Calculated properties

Q: What does PBEsol+SOC give for HfSnO₄ in I4̄m2, No. 119?
A: The computed widest DOS gap near the Fermi level EF is 3.164 eV and the computed energy gap between occupied and unoccupied states is 3.164 eV.

Q: What does r2SCAN+D3(BJ) give for a neutral Se-on-Cd antisite (site 5 of 8) in Cd4SSe3 in Pm (32-atom cell)?
A: The computed widest DOS gap near the Fermi level EF is 0.909 eV and the computed energy gap between occupied and unoccupied states is 0.909 eV.

Task: estimate the r2SCAN result for the neutral arsenic vacancy (site 7 of 7) in Ga₃Al₅PAs₇ in Pm, No. 6 (32-atom host supercell).
Answer: computed widest DOS gap near the Fermi level EF 0.347 eV and computed energy gap between occupied and unoccupied states 0.000 eV

Q: What does r2SCAN give for bismuth replacing zinc in HgZnS₂ in Pmc2₁, No. 26 (1/8 substitution)?
A: The computed widest DOS gap near the Fermi level EF is 1.183 eV and the computed energy gap between occupied and unoccupied states is 0.000 eV.

Q: What does PBEsol give for cadmium replacing germanium in kesterite-type copper zinc germanium sulfide (1/4 substitution) (remark: doubtful: the moment doesn't fit the electron count, so bands are partly filled on this k-mesh)?
A: The computed widest DOS gap near the Fermi level EF is 0.457 eV and the computed energy gap between occupied and unoccupied states is 0.000 eV.
When undoped Cu2ZnGeS4 (I-4) is measured, the band gap is 2.25 eV (single crystal, spectroscopic ellipsometry at room temperature).

Q: What does PBEsol give for the neutral zinc vacancy in zinc oxide (ZnO) in Pbca, No. 61 (32-atom host supercell) (remark: doubtful: the moment doesn't fit the electron count, so bands are partly filled on this k-mesh)?
A: The computed widest DOS gap near the Fermi level EF is 1.020 eV and the computed energy gap between occupied and unoccupied states is 0.000 eV.
In the lab, undoped ZnO (P63mc) shows a band gap of 3.2 eV (bulk).

Q: What does PBE0 give for palladium(II) oxychloride (Pd₂OCl₂) in I4₁/amd, No. 141?
A: The computed widest DOS gap near the Fermi level EF is 3.260 eV and the computed energy gap between occupied and unoccupied states is 3.260 eV.

Q: What does r2SCAN give for LiScAs₂O₇ in C2, No. 5?
A: The computed widest DOS gap near the Fermi level EF is 4.648 eV and the computed energy gap between occupied and unoccupied states is 4.648 eV.

Q: What does HSE06 give for Cd substituting for Al in CaAlB3O7 in Cmme (1 in 4)?
A: The computed widest DOS gap near the Fermi level EF is 5.457 eV, the computed energy gap between occupied and unoccupied states is 1.222 eV, the total magnetization of the cell is 1 μB and the largest local magnetic moment (spin contribution) is 0.221 μB.

Task: estimate the HSE03+SOC result for Ag2CdSnS4 in I-42m.
Answer: computed widest DOS gap near the Fermi level EF 1.141 eV and computed energy gap between occupied and unoccupied states 1.141 eV

Q: What does r2SCAN give for the neutral sulfur vacancy (site 1 of 3) in CdZn₅S₃Se₃ in R3, No. 146 (24-atom host supercell)?
A: The computed widest DOS gap near the Fermi level EF is 1.937 eV and the computed energy gap between occupied and unoccupied states is 1.937 eV.

Task: estimate the PBEsol result for MgCd₃Te₄ in Cm, No. 8.
Answer: computed widest DOS gap near the Fermi level EF 1.030 eV and computed energy gap between occupied and unoccupied states 1.030 eV

Q: What does mBJ give for zinc tantalate (ZnTa₂O₆) in P4₂/mnm, No. 136?
A: The computed widest DOS gap near the Fermi level EF is 4.277 eV and the computed energy gap between occupied and unoccupied states is 4.277 eV.
In the lab, ZnTa2O6 (Pbcn) shows a band gap of 4.36 eV.

Q: What does HSE06 give for a neutral gallium antisite on the antimony site (next to 4 Ga) in InGa₃Sb₄ in Pmm2, No. 25 (32-atom host supercell)?
A: The computed widest DOS gap near the Fermi level EF is 0.365 eV and the computed energy gap between occupied and unoccupied states is 0.000 eV.
Experiment gives undoped Ga0.75In0.25Sb (alloy, F-43m) a band gap of 0.5 eV (polycrystal, 300 K, electrical and optical).

Q: What does HSE06 give for an ultrathin sheet of Mg₂Ga₂S₂Se₃?
A: The computed widest DOS gap near the Fermi level EF is 1.835 eV and the computed energy gap between occupied and unoccupied states is 1.835 eV.

Task: estimate the optB88-vdW result for copper replacing tantalum in M'-yttrium tantalate (1/4 substitution).
Answer: computed widest DOS gap near the Fermi level EF 3.189 eV and computed energy gap between occupied and unoccupied states 0.116 eV
Experiment gives undoped YTaO4 (P2/c) a band gap of 5.1 eV (powder, absorption edge and luminescence excitation).

Q: What does HSE06 give for Cd₂ZnS₂Se in P1, No. 1?
A: The computed widest DOS gap near the Fermi level EF is 1.892 eV and the computed energy gap between occupied and unoccupied states is 1.892 eV.

Task: estimate the HSE06 result for zirconium replacing titanium in tetragonal magnesium orthotitanate (1/4 substitution).
Answer: computed widest DOS gap near the Fermi level EF 5.259 eV and computed energy gap between occupied and unoccupied states 5.259 eV

Task: estimate the HSE06 result for sulfur replacing arsenic (site 2 of 4) in BaIn₂As₂ in P2/m, No. 10 (1/16 substitution).
Answer: computed widest DOS gap near the Fermi level EF 0.453 eV and computed energy gap between occupied and unoccupied states 0.000 eV

Q: What does r2SCAN+rVV10 give for germanium replacing indium in barium indate (Ba₂In₂O₅) in P4/mmm, No. 123 (dopant: Ge, 12.5%)?
A: The computed widest DOS gap near the Fermi level EF is 0.330 eV and the computed energy gap between occupied and unoccupied states is 0.000 eV.
When Ba2In2O5 (Ima2) is measured, the optical gap is 2.94 eV (at an unstated temperature, by diffuse reflectance spectroscopy, on a polycrystal).

Task: estimate the CAM-B3LYP result for SrMnF5 in C2/c (remark: not the ground state; doubtful).
Answer: computed widest DOS gap near the Fermi level EF 6.817 eV

Q: What does PBEsol give for the neutral gallium vacancy (site 6 of 6) in InGa₆P₂As₅ in Cm, No. 8 (42-atom host supercell)?
A: The computed widest DOS gap near the Fermi level EF is 0.523 eV and the computed energy gap between occupied and unoccupied states is 0.000 eV.

Task: estimate the HSEsol result for Mg₅ZnO₆ in R32, No. 155.
Answer: computed widest DOS gap near the Fermi level EF 4.463 eV and computed energy gap between occupied and unoccupied states 4.463 eV

Q: What does HSE06+D3(BJ) give for Si substituting for As in Bi4As2Se3 in P-3m1 (1 in 8)?
A: The computed widest DOS gap near the Fermi level EF is 0.500 eV and the computed energy gap between occupied and unoccupied states is 0.000 eV.